According to GGA-PBEsol, BaAlSi in P-6m2 has a formation energy of -0.42 eV per atom.
At the GGA-PBEsol level, Pb3ZrTi2O9 in Pmm2, No. 25 shows a V/N of 13.3 A^3/atom.
In the lab, CoF2 (P42/mnm) shows a shear modulus of 37.71 GPa (rutile, 298 K, Hill average from single-crystal elastic constants, ultrasonic pulse), an ordered moment of 2.57 μB (rutile, powder, for Co, neutron diffraction), a Poisson's ratio of 0.347 (rutile, 298 K, Hill average from single-crystal elastic constants, ultrasonic pulse) and a longitudinal speed of sound of 5.916 km/s (rutile, 298 K, isotropic Hill average from single-crystal elastic constants, ultrasonic pulse). According to GGA-PBEsol, cobalt difluoride in P4_2/mnm, No. 136 has a G_VRH of 33.24 GPa, a VRH Young's modulus of 91.14 GPa, a largest single-site spin moment (m_max) of 2.470 μ_B, a Poisson's ratio (Voigt–Reuss–Hill average) of 0.371 and a polycrystalline longitudinal elastic wave velocity v_l of 5.861 km/s.
According to GGA-PBE, Mn3SnC in Pm-3m (-1% biaxial strain in the (001) plane) has a V/N of 11.7 A^3/atom.